Simulation summary

At the r²SCAN level, Nb4AsP3 in Cm shows a density of states within about 0.4 eV of the Fermi level of 0.243 states/eV per atom.
According to GFN1-xTB (tight binding), BiSi15 in P1 (middle pair) (remark: doubtful: the reference from which the result counts may be unsound) has an interaction energy of the pair (negative for attraction) of 0.217 eV.
At the MACE-MPA-0 (machine-learned potential) level, SnO in Pmn2₁ (remark: doubtful: it includes the strain energy of another functional's geometry) shows an energy of formation of -1.32 eV per atom. In the lab, SnO (P4/nmm) shows a formation enthalpy of -285.8 kJ/mol, or -1.481 eV/atom (298 K, Barin thermochemical tables).
At the r²SCAN level, the (11-20) surface of BaAu2 in P6/mmm (12.0 Å film) (remark: doubtful: it includes the strain energy of another functional's geometry) shows a surface energy of 0.70 J/m².
At the GGA-PBEsol level, the (0001) surface of MoAlSi in P3212 (6.6 Å film) shows a density of states within about 0.2 eV of the Fermi level of 0.811 states/eV per atom.
At the GGA-PBE level, the (0 1 0) face of CdZn₂SSe₂ in Cm (6.1 Å thick film) shows a theoretical smallest direct gap of 1.805 eV.
According to GGA-PBE, Y₂TaNbO₈ in P2 has a hole mass (harmonic mean over directions) of 1.870 m_e and an energy of mixing from YNbO4 and YTaO4 in the P2/c structure of 0.372 meV/atom.
According to PBE+D3(BJ), the (0 0 1) face of stishovite (SiO₂) in P4₂/mnm (8.0 Å thick film) has an electron affinity of 4.23 eV. As measured, SiO2 (amorphous) has an electron affinity of 0.9 eV (298 K).
At the HSE06@PBE level, the (1 0 0) face of Ga₄AlAs₅ in I4̄ (18.0 Å thick film) shows an electron affinity of 3.79 eV.
According to r²SCAN, the (001) surface of α-cristobalite-like CO2 in P41212 (7.0 Å film) has a theoretical band gap of 6.01 eV.
According to GGA-PBE, Cd2HgS3 in P3m1 (under -1% of biaxial strain in the (0001) plane ({111} on the underlying cubic axes)) has a lattice constant a of 4.171 Å and a lattice constant c of 10.39 Å.
At the PBEsol+D3(BJ) level, CdHgSeTe in P3m1 (remark: doubtful: it includes the strain energy of another functional's geometry) shows an energy of formation of -0.18 eV per atom.
At the PBE0@PBE level, the (112̄0) face of Ga₂AlN₃ in P3m1 (7.9 Å thick film) shows a theoretical smallest direct gap of 3.780 eV. In experiments on Ga2AlN3 (alloy, P63mc), the band gap is 4.09 eV (film, photoluminescence peak).
According to DFT-LDA, BaSrZrGeO₆ in F4̄3m has a theoretical widest gap near the Fermi level of 3.996 eV and a theoretical gap between filled and empty levels of 3.996 eV.
According to r²SCAN, Al2PAs in P-4m2 has a mean electron mass of 0.30 electron masses.
At the DFT-LDA level, a neutral Mg monovacancy in B2 MgRh (Mg-rich case, periodic cell with 32 atoms) (remark: doubtful: it includes the strain energy of another functional's geometry) shows a defect formation energy of 4.33 eV.